In₄Al₃P₆Sb (space group Cm) by optB88-vdW => m_e* 0.11 m_0
In₄TeSe₂S (space group Cm) by PET-MAD-S 1.6+D3(BJ) (machine-learned potential) (remark: without LO-TO splitting) => top zone-centre optical mode 271 1/cm
AuNCO (space group R-3), at 4 GPa by GGA-PBEsol (remark: without LO-TO splitting) => top zone-centre optical mode 2147 1/cm
δ′-NbN, -0.8% [0001] uniaxial strain by SevenNet-l3i5 (machine-learned potential) => energy difference ΔE with respect to the unstrained lattice 0.831 meV per atom, axial stress under uniaxial loading (tensile positive) -2.915 GPa
monoclinic HfO₂, shear strain of +3.38% between the [001] and [010] directions by GW (G0W0@r2SCAN) => calculated bandgap 5.85 eV; vs lab value: unstrained HfO2 (monoclinic, P21/c): band gap 5.8 eV
AgCaSbO₄ (space group I4̄) by GGA-PBEsol => enthalpy of formation -1.43 eV atom⁻¹
ScAl₅N₆ (space group P31m), in the GaAl₅N₆ lattice by HSE => calculated bandgap 5.42 eV
ordered Sr₀.₂₅Ca₀.₇₅S (space group P4/mmm) by r²SCAN => enthalpy of formation -2.46 eV atom⁻¹
Fe₂Ni₂Al (space group R3̄m) by HSE => DOS within ~0.2 eV of E_F 0.352 states/eV per atom, spin polarisation of the electronic states near the Fermi level -27.24 %, largest atomic spin magnetic moment 3.208 μB
ordered Hg₀.₈Zn₀.₂S (space group I4̄m2) by PBE0 => calculated direct gap E_g,dir 1.396 eV
cubic Mg₂Ge by r²SCAN => incompressibility 57 GPa; vs lab value: bulk modulus 54.6 GPa (single crystal, from measured single-crystal elastic constants)
ordered Mg₀.₅Zn₀.₅Ti (space group P4mm) by HSEsol+SOC => DOS within ~0.2 eV of E_F 0.503 states/eV per atom, mean Fermi speed 4.294 10⁵ m/s
MnCo3Ni (space group Cm) by GGA-PBEsol (remark: doubtful) => mean bond length at the Ni site for 12-fold coordination 2.449 Å, mean bond length at the Co site for 12-fold coordination 2.445 Å
MgScV₂N (space group P4/mmm) by LDA => V/N 13.5 Å3/atom
ZnHOF (space group Pmn2₁) by G0W0+BSE => refractive index at 589 nm including excitonic effects 1.685
YTiC (space group P4/nmm), in the YTiO lattice by r²SCAN => frequency of the lowest Γ-point optical mode (negative values denote imaginary frequencies) 119.3 1/cm
Zn (space group C2/m) by r²SCAN => minimum pair distance r_min around Zn sites 2.581 Å
GeS₂ (space group Ibam), in the SiS₂ lattice by LDA => calculated bandgap 1.52 eV; vs lab value: unstrained GeS2 (amorphous): optical gap 3.2 eV (298 K, approximate)
V₇Re (space group I4/mmm) by HISS => V/N 13.0 Å3/atom
Al (space group Cmcm) by PET-OMAD-S (machine-learned potential) => frequency of the lowest Γ-point optical mode (negative values denote imaginary frequencies) 164.3 1/cm
BaHfP₂O₈ (space group P3̄m1), +1.5% (0001) biaxial strain, out-of-plane dimension fixed by v2-sregTM => calculated bandgap 4.50 eV
TiNb5 (space group Cmmm), at 5 GPa by r²SCAN => maximum distance from Ti to its first-shell neighbors 2.852 Å, ΔV/V -2.889 %
TiCu2Ga (space group P4/mmm) by GGA-PBEsol => directionally averaged resistivity–mean free path product 7.461 10⁻¹⁶ Ω m², basal-plane ρλ 10.00 10⁻¹⁶ Ω m², ρλ figure of merit for c-axis transport 4.948 10⁻¹⁶ Ω m², Poisson's ratio (Hill) 0.343, longitudinal acoustic velocity (polycrystalline average) 5.239 km/s, aggregate shear-wave velocity V_S 2.562 km/s
Mg₂CdZnTe₂Se₂ (space group Pmm2) by r²SCAN => enthalpy of formation -0.94 eV atom⁻¹
LaZrBiO6 (space group P312) by r2SCAN+D3(BJ)-ATM (remark: without LO-TO splitting) => top zone-centre optical mode 629 1/cm
TiTaNbRh (space group F4̄3m) by GGA-PBEsol => frequency of the lowest Γ-point optical mode (negative values denote imaginary frequencies) 169.4 1/cm, electronic mean free path ℓ at 300 K 5.552 nm
beta-GaSe (space group P63/mmc), +1% biaxial strain in the (10-10) plane by PET-OMat-S+D3(BJ) (machine-learned potential) => V/N 25.0 Å3/atom; vs lab value: unstrained GaSe (P63/mmc): volume 24.13 Å³/atom (diffraction)
CaSn₂S₃ (space group I4/mmm) by vdW-DF3-opt2 => incompressibility 58 GPa
LaNi₂AsN (space group Cmcm) by r²SCAN => unit-cell edge length a 3.705 Å, lattice parameter b 11.37 Å, c-axis lattice parameter 6.914 Å, density ρ 7.870 g/cm³, average nearest-neighbor distance 2.163 Å, mean bond length at the As site for 6-fold coordination 2.399 Å; vs lab value: a = 3.716, b = 11.415, c = 6.979 Å (300 K, powder X-ray diffraction, on the paper's own axes)
RbCdClBr₂ (space group P2₁/m), biaxial ε_∥ = -0.75%, (001) plane by LDA => V/N 29.4 Å3/atom
alpha-RbN₃ (space group I4/mcm) by PET-OMAD-S (machine-learned potential) => enthalpy of formation -0.25 eV atom⁻¹; vs lab value: formation enthalpy -0.29 kJ/mol, or -0.000751 eV/atom
Ca₂Rh₃Li (space group R3̄m) by r²SCAN => DOS within ~0.2 eV of E_F 0.624 states/eV per atom, spin polarisation of the electronic states near the Fermi level -51.56 %, largest atomic spin magnetic moment 0.398 μB